DFT results

At the GGA-PBEsol level, HfZrGe2O8 (space group I-4) (+1.5% biaxial strain in the (100) plane) shows a c-axis length of 10.67 Å, a mass density of 7.135 g/cc, an average nearest-neighbor distance ⟨d_NN⟩ of 1.843 Å, a shortest O–neighbor distance in the first coordination shell of 1.784 Å, a distance from O to its farthest first-shell neighbor of 1.789 Å and an out-of-plane strain ε_⊥ for the (100) orientation of -1.166 %.

At the GGA-PBE level, NaCa2LaTi4O12 (space group P-42m) (+1.6% biaxial strain in the (100) plane) shows a c-axis length of 7.975 Å, a mass density of 4.380 g/cc, an average nearest-neighbor distance ⟨d_NN⟩ of 2.079 Å, a shortest La–neighbor distance in the first coordination shell of 2.498 Å, a distance from La to its farthest first-shell neighbor of 2.764 Å and an out-of-plane strain ε_⊥ for the (100) orientation of -1.157 %.

According to r²SCAN, Sr2TiRuO6 (space group P4/mmm, No. 123) (+2.4% (100) biaxial strain) has a c-axis length of 8.056 Å, a mass density of 5.564 g/cc, an average nearest-neighbor distance ⟨d_NN⟩ of 2.130 Å, a shortest Ru–neighbor distance in the first coordination shell of 1.938 Å, a distance from Ru to its farthest first-shell neighbor of 2.041 Å and an out-of-plane strain ε_⊥ for the (100) orientation of -1.191 %.

According to GGA-PBE, Zr2Nb3C2N3 (space group I4mm, No. 107) (-3% (100) biaxial strain) has a c-axis length of 22.08 Å, a mass density of 7.840 g/cc, an average nearest-neighbor distance ⟨d_NN⟩ of 2.176 Å, a shortest C–neighbor distance in the first coordination shell of 2.138 Å, a distance from C to its farthest first-shell neighbor of 2.272 Å and an out-of-plane strain ε_⊥ for the (100) orientation of 2.341 %.

At the rev-vdW-DF2 level, Pb2Ga2Te5 (space group P-3m1) (-3% biaxial strain in the (11-20) plane) shows a c-axis length of 16.34 Å, a mass density of 7.445 g/cc, an average nearest-neighbor distance ⟨d_NN⟩ of 2.934 Å, a shortest Te–neighbor distance in the first coordination shell of 2.817 Å, a distance from Te to its farthest first-shell neighbor of 3.217 Å and an out-of-plane strain ε_⊥ for the (11-20) orientation of 4.817 %.

According to GGA-PBEsol, MnHg2S3 (space group I-4m2, No. 119) (+1% (100) biaxial strain) has a c-axis length of 17.36 Å, a mass density of 6.511 g/cc, an average nearest-neighbor distance ⟨d_NN⟩ of 2.449 Å, a shortest Mn–neighbor distance in the first coordination shell of 2.357 Å, a distance from Mn to its farthest first-shell neighbor of 2.361 Å and an out-of-plane strain ε_⊥ for the (100) orientation of -1.107 %.

According to GGA-PBEsol, ZrTiSi4 (space group Amm2) (remark: doubtful) has a c-axis length of 14.02 Å.

According to GGA-PBEsol, Sn2Ge3Se3Te2 (space group R3m, No. 160) ([010] axis strained uniaxially by -1.2%) has a c-axis length of 51.90 Å, a mass density of 6.220 g/cc, an average nearest-neighbor distance ⟨d_NN⟩ of 2.806 Å, a shortest Sn–neighbor distance in the first coordination shell of 2.836 Å, a distance from Sn to its farthest first-shell neighbor of 3.116 Å and a mean transverse strain ε_trans of 0.410 %.

At the GGA-PBE level, Co3Ni4Cu (space group P4mm, No. 99) ([100] axis strained uniaxially by +2%) shows a c-axis length of 14.03 Å, a mass density of 8.880 g/cc, an average nearest-neighbor distance ⟨d_NN⟩ of 2.468 Å, a shortest Co–neighbor distance in the first coordination shell of 2.427 Å, a distance from Co to its farthest first-shell neighbor of 2.568 Å and a mean transverse strain ε_trans of -0.571 %.

According to GGA-PBEsol, NiAs-type MgTe (space group P63/mmc, No. 194) (-2% (10-10) biaxial strain) has a c-axis length of 6.671 Å, a mass density of 5.012 g/cc, an average nearest-neighbor distance ⟨d_NN⟩ of 2.918 Å, a shortest Te–neighbor distance in the first coordination shell of 2.918 Å, a distance from Te to its farthest first-shell neighbor of 2.958 Å and an out-of-plane strain ε_⊥ for the (10-10) orientation of 1.706 %. In the lab, unstrained MgTe (wurtzite, P63mc) shows a density of 3.85 g/cm³.

According to r²SCAN, Na3V6N11 (space group P4bm, No. 100) (+1.2% (100) biaxial strain) has a c-axis length of 5.158 Å, a mass density of 3.117 g/cc, an average nearest-neighbor distance ⟨d_NN⟩ of 1.905 Å, a shortest N–neighbor distance in the first coordination shell of 1.757 Å, a distance from N to its farthest first-shell neighbor of 1.870 Å and an out-of-plane strain ε_⊥ for the (100) orientation of -1.009 %.

According to GGA-PBEsol, CuAu-ordered In0.5Ga0.5Sb ([100] axis strained uniaxially by -2.4%) has a c-axis length of 6.394 Å, a mass density of 5.697 g/cc, an average nearest-neighbor distance ⟨d_NN⟩ of 2.693 Å, a shortest Sb–neighbor distance in the first coordination shell of 2.655 Å, a distance from Sb to its farthest first-shell neighbor of 2.798 Å and a mean transverse strain ε_trans of 0.642 %.

According to r²SCAN, Cd3MgZn2O6 (space group P31m, No. 157) ([11-20] axis strained uniaxially by -0.5%) has a c-axis length of 5.633 Å, a mass density of 5.849 g/cc, an average nearest-neighbor distance ⟨d_NN⟩ of 2.017 Å, a shortest O–neighbor distance in the first coordination shell of 1.938 Å, a distance from O to its farthest first-shell neighbor of 2.198 Å and a mean transverse strain ε_trans of 0.179 %.

At the GGA-PBE level, MoN (space group P63/mmc, No. 194) (+1.6% (10-10) biaxial strain) shows a c-axis length of 11.58 Å, a mass density of 8.857 g/cc, an average nearest-neighbor distance ⟨d_NN⟩ of 2.170 Å, a shortest Mo–neighbor distance in the first coordination shell of 2.150 Å, a distance from Mo to its farthest first-shell neighbor of 2.239 Å and an out-of-plane strain ε_⊥ for the (10-10) orientation of -1.030 %. When unstrained MoN (hexagonal) is measured, the density is 9.18 g/cm³ (theoretical (full) density).

At the GGA-PBEsol level, tetragonal SrRuO3 (space group I4/mcm, No. 140) ([100] axis strained uniaxially by +1.5%) shows a c-axis length of 7.882 Å, a mass density of 6.575 g/cc, an average nearest-neighbor distance ⟨d_NN⟩ of 2.086 Å, a shortest O–neighbor distance in the first coordination shell of 1.971 Å, a distance from O to its farthest first-shell neighbor of 1.981 Å and a mean transverse strain ε_trans of -0.475 %. Measurements on unstrained SrRuO3 (orthorhombic, Pnma) find a density of 6.484 g/cm³.

At the GGA-PBE level, RhCo2Pt3 (space group P4/mmm, No. 123) ([100] axis strained uniaxially by +1%) shows a c-axis length of 11.31 Å, a mass density of 15.91 g/cc, an average nearest-neighbor distance ⟨d_NN⟩ of 2.659 Å, a shortest Pt–neighbor distance in the first coordination shell of 2.642 Å, a distance from Pt to its farthest first-shell neighbor of 2.781 Å and a mean transverse strain ε_trans of -0.288 %.

At the rev-vdW-DF2 level, CdPbO2 (space group P4mm, No. 99) (remark: doubtful) shows a c-axis length of 3.926 Å.

According to GGA-PBE, PbSnSeTe (space group P4/mmm, No. 123) ([100] axis strained uniaxially by -1.5%) has a c-axis length of 6.317 Å, a mass density of 7.045 g/cc, an average nearest-neighbor distance ⟨d_NN⟩ of 3.152 Å, a shortest Pb–neighbor distance in the first coordination shell of 3.152 Å, a distance from Pb to its farthest first-shell neighbor of 3.158 Å and a mean transverse strain ε_trans of 0.462 %.

According to r²SCAN, WIr3O8 (space group P2/m, No. 10) (remark: doubtful) has a c-axis length of 9.223 Å.

At the GGA-PBE level, rhombohedral Sb (space group R-3m, No. 166) (remark: doubtful) shows a c-axis length of 11.45 Å. Experimentally, it has a = 4.31, c = 11.279 Å (arsenic structure, 299 K, X-ray diffraction).

According to GGA-PBE, tetragonal CaTiO3 (space group I4/mcm) (+0.75% uniaxial strain along [100]) has a c-axis length of 7.815 Å, a mass density of 3.926 g/cc, an average nearest-neighbor distance ⟨d_NN⟩ of 2.057 Å, a shortest Ti–neighbor distance in the first coordination shell of 1.954 Å, a distance from Ti to its farthest first-shell neighbor of 1.972 Å and a mean transverse strain ε_trans of -0.175 %. In experiments on unstrained CaTiO3 (I4/mcm), a = 5.498, c = 7.783 Å (298 K, diffraction). In experiments on unstrained CaTiO3 (perovskite, Pnma), the density is 4.0439 g/cm³ (X-ray).

At the GGA-PBEsol level, InAuSb2 (space group P-4m2, No. 115) (remark: doubtful) shows a c-axis length of 6.113 Å.

At the GGA-PBEsol level, Cu2InAlO4 (space group P-3m1, No. 164) (-2% (10-10) biaxial strain) shows a c-axis length of 11.28 Å, a mass density of 6.002 g/cc, an average nearest-neighbor distance ⟨d_NN⟩ of 1.862 Å, a shortest Al–neighbor distance in the first coordination shell of 1.953 Å, a distance from Al to its farthest first-shell neighbor of 2.027 Å and an out-of-plane strain ε_⊥ for the (10-10) orientation of 2.183 %.

According to GGA-PBEsol, 2H-SiC (+0.75% (10-10) biaxial strain) has a c-axis length of 5.088 Å, a mass density of 3.174 g/cc, an average nearest-neighbor distance ⟨d_NN⟩ of 1.887 Å, a shortest Si–neighbor distance in the first coordination shell of 1.887 Å, a distance from Si to its farthest first-shell neighbor of 1.910 Å and an out-of-plane strain ε_⊥ for the (10-10) orientation of -0.242 %. In the lab, unstrained SiC (2H (wurtzite), P63mc) shows a = 3.08, c = 5.05 Å. In the lab, unstrained SiC (2H wurtzite, P63mc) shows a density of 3.2 g/cm³ (single crystal, X-ray density, X-ray diffraction).